Simulation summary

formula & space group & method & result & expt. \\
\hline
Be2P2S6 & P-1 & r²SCAN+rVV10 & mean atomic volume 18.7 Å^3/atom & - \\
Ag5La & F-43m & r²SCAN & formation energy -0.19 eV per atom & - \\
CaMg2Bi2 & P-3m1 & r²SCAN+rVV10 & mean atomic volume 29.7 Å^3/atom & volume = 29.57 Å³/atom (173 K, diffraction) \\
ZrLiGe & P-62m & r²SCAN & net magnetization 0.00 Bohr magnetons per atom & - \\